Computed values

According to DFT (LDA), MgHfO3 (magnesium hafnate) (P4mm) has a theoretical E_g^dir of 2.238 eV.

Experimentally, Mg0.5Zn0.5O (alloy, P63mc) has a band gap of 4.5 eV (film). According to DFT-PBEsol, ordered Mg0.5Zn0.5O (Pmmn) has a theoretical E_g^dir of 2.827 eV.

According to HSEsol, a 2D sheet of Hf1 Pt1 Se4 has a theoretical E_g^dir of 1.563 eV.

At the PBE0@PBE level, Pb3 S2 Se1 (I4/mmm) shows a theoretical E_g^dir of 1.145 eV.

According to HSE06@PBE, GeSiN2O (Cm) (+1.5% uniaxial strain along [010]) has a theoretical E_g^dir of 4.683 eV.

At the SCAN level, ScInGaN3 (P3m1) (-0.8% biaxial strain in the (10-10) plane) shows a theoretical E_g^dir of 2.207 eV.

At the DFT-PBEsol level, O6 Pb1 Sr1 Ti2 (P-6m2) shows a theoretical E_g^dir of 1.617 eV.

At the DFT-HSE06 level, NaSr2SiI (P4mm) shows a theoretical E_g^dir of 0.303 eV.